GGA-PBE predicts that MgO$_{2}$Zn in Cm (+2.4% uniaxial strain along [010]) has an average electron effective mass of 0.26 mₑ.

RPBE predicts that α-gallium phosphate in P3$_{1}$21 has an average electron effective mass of 0.53 mₑ.

DFT-LDA gives alpha-gallium oxide in R$\bar{3}$c (-3% biaxial strain in the (0001) plane) an average electron effective mass of 0.25 mₑ. Experimentally, Ga2O3 (alpha (corundum, rhombohedral), R-3c) has an electron mass of 0.297 m_e (film, in the basal plane, infrared ellipsometry).

DFT-LDA predicts that chalcopyrite beryllium silicon nitride (+1.6% uniaxial strain along [001]) has an average electron effective mass of 0.38 mₑ.